DFT results

With GGA-PBE, we obtain for AlGa3N2Sb2 (Cm) an electronic DOS in a window of about ±0.2 eV centered on the Fermi energy of 0.211 states/eV per atom.
With DFT-LDA, we obtain for O6ReSe (P6/mmm) a lattice parameter a of 7.184 Å, a unit cell dimension c of 7.503 Å, a mass density of 5.366 g/cm³, an average distance from each atom to its closest neighbor of 1.857 Å, a smallest first-neighbour distance of oxygen of 1.824 Å and a maximum first-shell bond length around oxygen of 1.927 Å.
Calculations on the indium gallium nitride InGaN2 (P3m1) with GW (G0W0@PBE) yield a calculated electronic band gap of 0.77 eV. In experiments on In0.5Ga0.5N (alloy, wurtzite, P63mc), the band gap is 1.75 eV (film, 295 K, optical absorption).
With GGA-PBE, we obtain for HgZnSTe (Pmm2) (+1.6% biaxial strain in the (001) plane, other dimensions held) (remark: without LO-TO splitting) a highest-frequency Γ mode without LO–TO splitting of 213 1/cm.
With vdW-DF-cx, we obtain for VSiC2 (P63mc) (-2.25% uniaxial strain along [1-100], other dimensions held) an electronic DOS in a window of about ±0.2 eV centered on the Fermi energy of 0.484 states/eV per atom.
With GGA-PBEsol, we obtain for Ba5OSe4 (I4/mmm) a mass density of 5.107 g/cm³, an average distance from each atom to its closest neighbor of 3.051 Å, a lattice parameter a of 4.573 Å, a unit cell dimension c of 31.67 Å and an average distance from the Ba site to the atoms in its nearest-neighbour shell of 3.182 Å.
Calculations on GeO8Si3 (C2/m) (biaxial ε_∥ = +1%, (001) plane) with GGA-PBE yield a hole effective mass m_h* harmonically averaged over directions of 1.323 m_e.
With GGA-PBEsol, we obtain for a sheet of hafnium disulfide (in-plane ε_xx = ε_yy = +2.25%) an average distance from each atom to its closest neighbor of 2.550 Å, a thickness d from the bottommost to the topmost atom of 2.824 Å, a smallest first-neighbour distance of hafnium of 2.550 Å and a maximum first-shell bond length around hafnium of 2.550 Å.
Calculations on AsBrMg2 (R3m) with PET-MAD-S 1.6 (machine-learned potential) yield a B_0 of 30 GPa.
With r2SCAN meta-GGA, we obtain for a sheet of bismuth(III) sulfide a hole effective mass m_h* harmonically averaged over directions of 0.972 m_e.
Calculations on the cadmium hafnium zirconium oxide Cd2HfZrO6 (Fm-3m) with SevenNet-l3i5 (machine-learned potential) yield a cell volume per atom of 14.1 Å3/atom.
Calculations on KCrAs2S7 (C2) (+2.4% biaxial strain in the (001) plane) with GGA-PBEsol (remark: doubtful) yield a hole effective mass m_h* harmonically averaged over directions of 2.759 m_e.
With GGA-PBEsol, we obtain for LaTaO4 (P2/c) a calculated electronic band gap of 3.86 eV.
Calculations on the hafnium molybdenum nitride HfMoN2 (P-6m2) (under an applied pressure of 3 GPa) with GGA-PBEsol yield a cell volume per atom of 10.6 Å3/atom.
With PBE+D3(BJ), we obtain for S7SeW4 (P3m1) (biaxial ε_∥ = +0.5%, (0001) plane) a lattice parameter a of 3.185 Å, a unit cell dimension c of 24.39 Å, a mass density of 8.053 g/cm³, an average distance from each atom to its closest neighbor of 2.422 Å, a smallest first-neighbour distance of tungsten of 2.406 Å and a maximum first-shell bond length around tungsten of 2.527 Å.
With PBE+U, we obtain for Ag2AlF7Ni weberite a lattice parameter a of 7.302 Å, a length of lattice vector b of 10.19 Å and a unit cell dimension c of 7.741 Å. Measurements on it find a = 7.21, b = 10.139, c = 7.564 Å (powder, on the paper's own axes).